Computed values

r²SCAN predicts that Co4 In1 Lu1 [F4̄3m, #216] has a formation energy of -0.15 eV per atom.

HSE gives Ba1 Ni1 S2 [Cmcm, #63] a calculated energy gap of 1.60 eV.

r2SCAN+rVV10 gives Bi1 Br1 Rh1 [P2₁/c, #14] an average volume per atom of 23.4 A^3/atom.

r2SCAN+rVV10 predicts that O6 Os1 Rb2 Ta1 [Imma, #74] has a maximum atomic magnetic moment μ_max of 1.27 μ_B, a magnetic polarization J of 0.00 T and a FM stabilisation energy against the most favourable competing order of -77 meV per magnetic atom.

GGA-PBE predicts that Al1 Co2 Pr2 [C2/c, #15] has a crystallographic density D_x of 6.95 g/cm³, an energy above the convex hull of competing phases of 50 meV/atom and an electronic density of states at the Fermi level N(E_F) of 0.87 per eV per atom.

r²SCAN gives CuAlGeS4 [Imma] a net magnetic moment μ of 0.00 μB/atom.

r²SCAN predicts that CsBi2O5F [I41md] has a crystallographic density D_x of 6.68 g/cm³, an energy above the convex hull of competing phases of 84 meV/atom and an E_coh of 3.55 eV per atom.

r²SCAN predicts that cubic double perovskite Sr₂CrOsO₆ has a maximum atomic magnetic moment μ_max of 2.20 μ_B, a magnetic polarization J of 0.00 T and a FM stabilisation energy against the most favourable competing order of -327.3 meV per magnetic atom. As measured, Sr2CrOsO6 (R-3) has an ordered moment of 2.03 μB (for Cr, 2 K, neutron powder diffraction) and a saturation moment per atom of 0.022 μB (polycrystal, 4.5 K, vibrating-sample magnetometry up to 35 T).